Computed values

r2SCAN meta-GGA run on cubic Fe3Pt (Pm-3n), neutral V_Fe center, Fe-rich finished: formation energy = 1.72 eV
r2SCAN meta-GGA run on Cu2Sb-type MnAlGe finished: maximum local moment m_max = 2.56 μ_B, saturation magnetization = 0.62 T, absolute value of the spin polarization at EF = 45 %, energy change from FM to the most stable non-FM ordering = 24 meV per magnetic atom [measured: ordered moment 1.7 μB (Cu2Sb type, for Mn, M(I) site), saturation magnetisation 0.36 T]
HSE06 hybrid DFT run on GaAl3O6 (P-1) finished: calculated bandgap energy = 5.78 eV [measured: GaAl3O6 (alloy, R-3c): band gap 7.88 eV (film, XPS energy-loss onset)]
HSE06 hybrid DFT run on tetragonal Zn2AsI (I-42d) finished: calculated bandgap energy = 2.30 eV
r2SCAN+rVV10 run on orthorhombic ordered AlSb0.5As0.5 (Pmc21) finished: modulus of rigidity = 37 GPa, Young's modulus of elasticity = 93 GPa
r2SCAN meta-GGA run on tetragonal Co8Si (I4/mmm), (301) slab finished: work function φ = 5.00 eV
r2SCAN meta-GGA run on monoclinic SrO2·8H2O (P2/c) finished: modulus of rigidity = 16 GPa, Young's modulus of elasticity = 42 GPa
HSE06 hybrid DFT run on tetragonal Hf9Co6Sb10 (P-4) finished: calculated bandgap energy = 0.38 eV
r2SCAN meta-GGA run on hexagonal Ra3Cl (P6322) finished: formation energy per atom = -1.02 eV atom⁻¹
HSE06 with spin-orbit coupling where it matters, averaged at 300 K, over all directions run on triclinic AgGaSi3H2Br2Cl (P-1), carriers: holes finished: average hole effective mass (HSE06) = 0.46 mₑ
r2SCAN+U run on triclinic Mo7Si16PO47N (P1) finished: formation energy per atom = -2.62 eV atom⁻¹
HSE06 hybrid DFT run on cubic Li2CuF4 (Fd-3m) finished: calculated bandgap energy = 3.93 eV
r2SCAN+U+rVV10 run on hexagonal CaNi4O8 (P63/mmc) finished: maximum local moment m_max = 1.68 μ_B, saturation magnetization = 0.00 T, energy change from FM to the most stable non-FM ordering = -2 meV per magnetic atom
r2SCAN meta-GGA run on tetragonal Sc2WRu5B2 (P4/mbm) finished: magnetic moment per atom = 0.00 μB/atom
HSE06 hybrid DFT run on Cs2Ga2O(BO3)2 (C2221) finished: calculated Eg^dir = 5.39 eV
r2SCAN meta-GGA run on orthorhombic Er3Co2Ge3 (Cmcm) (remark: 4f levels left out) finished: calculated bandgap energy = 0.00 eV
r2SCAN+rVV10 run on orthorhombic K2AgVSe4 (Fddd) finished: mean atomic volume = 28.0 Å3/atom [measured: volume 28.67 Å³/atom (diffraction)]
r2SCAN+rVV10 run on orthorhombic Pb2InTe2I (Immm) finished: formation energy per atom = -0.47 eV atom⁻¹
r2SCAN meta-GGA run on orthorhombic TbMoSi (Pmmn) finished: ρ = 8.03 g/cm3, N(EF) = 0.502 per eV per atom
r2SCAN+rVV10 run on CsNaHf2Ta32Bi4 (P4mm) finished: formation energy per atom = -0.02 eV atom⁻¹
r2SCAN meta-GGA run on NiTaWO6 (P42nm) finished: maximum local moment m_max = 1.55 μ_B, saturation magnetization = 0.00 T, energy change from FM to the most stable non-FM ordering = -1 meV per magnetic atom
r2SCAN+rVV10 run on monoclinic K4SnS4 (P21), no spin finished: ρ = 2.55 g/cm3, cohesion energy = 3.40 eV atom⁻¹
DFT (PBEsol) run on tetragonal CuMg2AlSe4 (I-42m) finished: bulk elastic modulus = 58 GPa
r2SCAN meta-GGA run on tetragonal NbZn2Al (P4/mmm) finished: ρ = 6.93 g/cm3, decomposition energy (negative if stable) = -26 meV/atom, cohesion energy = 3.57 eV atom⁻¹, N(EF) = 0.21 per eV per atom